Simulation summary

* InGaO3 (Cm), +2% uniaxial strain along [001]: DFT-PBEsol average volume per atom 11.9 A^3/atom; vs experiment: unstrained InGaO3 (P63/mmc): volume 11.42 Å³/atom (diffraction)
* CoSb6Te2 (P-62m, no. 189), at 4 GPa: rVV10 average volume per atom 26.3 A^3/atom
* TiAl2 (Cmmm), +0.75% biaxial strain in the (001) plane: EAM (force field) average volume per atom 17.2 A^3/atom; vs experiment: unstrained TiAl2 (Cmmm): volume 16.09 Å³/atom (diffraction)
* willemite-II silicon nitride: PET-OMAD-S+D3(BJ) (machine-learned potential) average volume per atom 9.5 A^3/atom; vs experiment: Si3N4 (P63/m): volume 10.39 Å³/atom (150 K, diffraction)